Crystal & Symmetry & Case & experiment & Theory & Remark & Result \\
\hline
Cu$_{2}$PtNi & P3m1, trigonal & - & - & PBE & doubtful & ħω_p,c 4.697 eV \\
fcc Zr & - & - & Zr (Im-3m): volume 23.72 Å³/atom (diffraction) & MS2 & - & cell volume per atom 22.9 Å^3/atom \\
EuMn$_{2}$Sb$_{2}$ & P3m1, trigonal & at p = 6 GPa & - & PBE & - & calculated energy gap 0.00 eV \\
FePtPd & P3m1, trigonal & - & - & revPBE & not the ground state & magnetization M 1.24 μ_B/atom \\
marcasite-type RuP$_{2}$ & Pnnm, orthorhombic & uniaxially strained by +1% along [100] & unstrained RuP2 (Pnnm): volume 14.42 Å³/atom (diffraction) & MACE-MPA-0+D3(BJ) (machine-learned potential) & - & cell volume per atom 14.4 Å^3/atom \\
CrPO5 & P4/n & - & - & PBEsol & - & average electron effective mass 2.69 mₑ \\
Al$_{3}$Ga$_{3}$WO$_{12}$ & R3, rhombohedral & - & - & LDA & - & calculated minimum direct band gap 3.149 eV \\
Hf4TiN5 & I4/mmm & - & - & LDA & - & cell volume per atom 10.8 Å^3/atom \\
CuAl$_{3}$ & Pm-3m, cubic & - & - & PBE & - & cell volume per atom 15.2 Å^3/atom \\
In$_{2}$Ga$_{2}$P$_{3}$As & Pmm2, orthorhombic & uniaxially strained by -2% along [100] & - & PBEsol & - & lattice parameter along the a axis 3.939 angstrom; unit-cell parameter b 8.072 angstrom; c 5.796 angstrom; ρ 4.838 g/cm3; average nearest-neighbor distance 2.421 angstrom; shortest Ga–X distance (X in the first shell) 2.372 angstrom \\
Mo2O3S3 & Cmm2 & - & - & LDA & - & calculated energy gap 0.00 eV \\
Hg$_{2}$ZnS$_{2}$Se & P3m1, trigonal & - & - & Stillinger-Weber (force field) & - & cell volume per atom 24.2 Å^3/atom \\
HfSiC$_{2}$ & P-6m2, hexagonal & - & - & r2SCAN+rVV10 & - & bulk elastic modulus 159 GPa \\
AlGaN2 & P4/mmm & - & - & r2SCAN & - & calculated minimum direct band gap 2.918 eV \\
PdNiSi & P-62m, hexagonal & - & - & PBEsol & - & formation enthalpy -0.70 eV per atom \\
LaYAl$_{2}$O$_{6}$ & R32, rhombohedral & - & - & r2SCAN & doubtful: it includes the strain energy of another functional's geometry & formation enthalpy -3.58 eV per atom \\
Cs$_{2}$SnZnBr$_{6}$ & I4/m, tetragonal & - & - & PBE+D3 & - & average electron effective mass 0.24 mₑ \\
Zr$_{2}$NbN$_{3}$ & Immm, orthorhombic & biaxial ε$_{∥}$ = +1.2%, (001) plane & - & PBE & - & mean density of states in a window of roughly ±0.2 eV centred on E$_{F}$ 0.370 states/eV per atom; energy difference ΔE with respect to the unstrained lattice 4.788 meV atom⁻¹; mean biaxial stress (tension positive) 5.527 GPa \\
Ge$_{7}$C & P3m1, trigonal & - & - & PBEsol & - & formation enthalpy 0.34 eV per atom \\
AsI$_{3}$ & R-3, rhombohedral & uniaxially strained by +0.8% along [1-100] & - & r2SCAN+D3(BJ) & doubtful & average nearest-neighbor distance 2.666 angstrom; shortest As–X distance (X in the first shell) 2.665 angstrom; largest As–ligand distance in the first coordination shell 3.229 angstrom \\
In$_{6}$WO$_{12}$ & R-3, rhombohedral & biaxial ε$_{∥}$ = +4.5%, (0001) plane & unstrained In6WO12 (R-3): volume 12.19 Å³/atom (diffraction) & PET-OMat-S+D3(BJ) (machine-learned potential) & - & cell volume per atom 13.3 Å^3/atom \\
SiGe & Pm, monoclinic & - & - & PET-OMAD-S (machine-learned potential) & - & cell volume per atom 21.2 Å^3/atom \\
Zr4GeSb7 & Pm & +0.8% biaxial strain in the (001) plane & - & r2SCAN & - & calculated energy gap 0.00 eV \\
Ge$_{11}$Sn & P3m1, trigonal & - & - & PBEsol & - & formation enthalpy 0.02 eV per atom \\